{"formula": "C24H32FeN2O10", "sg": "#2", "xc": "r²SCAN+rVV10", "calculated direct gap E_g^dir [eV]": 0.54}
{"formula": "TlMnBr3", "sg": "#62", "xc": "HSE06", "calculated direct gap E_g^dir [eV]": 3.88, "calculated E_gap with SO coupling [eV]": 3.00}
{"formula": "Be2CoBr6", "sg": "C2/c", "xc": "HSE06", "calculated direct gap E_g^dir [eV]": 3.96}
{"formula": "BeCoSi2O6", "sg": "Ibam", "xc": "HSE06", "calculated direct gap E_g^dir [eV]": 5.14}
{"formula": "BiInS3", "sg": "#62", "observed": "BiInS3 (Pnma): band gap 1.3 eV (film, 500 nm, optical absorption)", "xc": "HSE06", "calculated direct gap E_g^dir [eV]": 2.41, "calculated E_gap with SO coupling [eV]": 1.82, "calculated min. direct gap (incl. SOC) [eV]": 2.02}
{"formula": "Co3Ta4Se12", "sg": "#2", "xc": "r²SCAN+rVV10", "calculated direct gap E_g^dir [eV]": 0.23, "calculated E_gap with SO coupling [eV]": 0.13}
{"formula": "C16H10FNOS", "sg": "#2", "xc": "HSE06", "calculated direct gap E_g^dir [eV]": 3.33, "calculated E_gap with SO coupling [eV]": 3.20}
{"formula": "K2UB2O7", "sg": "#15", "xc": "HSE06", "calculated direct gap E_g^dir [eV]": 4.25, "calculated E_gap with SO coupling [eV]": 4.06, "calculated min. direct gap (incl. SOC) [eV]": 4.06}
{"formula": "K2LiAgCl4", "sg": "#74", "xc": "HSE06", "calculated direct gap E_g^dir [eV]": 4.78, "calculated E_gap with SO coupling [eV]": 4.62}
{"formula": "Rb3La2AcTe6", "sg": "#12", "xc": "HSE06", "calculated direct gap E_g^dir [eV]": 2.66, "calculated E_gap with SO coupling [eV]": 2.03, "calculated min. direct gap (incl. SOC) [eV]": 2.53}
{"formula": "Ir3Si7", "sg": "Im-3m", "xc": "HSE06", "calculated direct gap E_g^dir [eV]": 1.00, "calculated E_gap with SO coupling [eV]": 0.74, "calculated min. direct gap (incl. SOC) [eV]": 0.92}
{"formula": "Li2PbRuF8", "sg": "#12", "xc": "HSE06", "calculated direct gap E_g^dir [eV]": 2.64}
{"formula": "CoPaUS4", "sg": "#2", "xc": "HSE06", "calculated direct gap E_g^dir [eV]": 0.40}
{"formula": "NpIBrF", "sg": "R3m", "xc": "HSE06", "calculated direct gap E_g^dir [eV]": 3.27}
{"formula": "Na2CuRhF8", "sg": "#2", "xc": "HSE06", "calculated direct gap E_g^dir [eV]": 2.49}
{"formula": "Li5Mn3O8", "sg": "P1", "xc": "HSE06", "calculated direct gap E_g^dir [eV]": 2.80}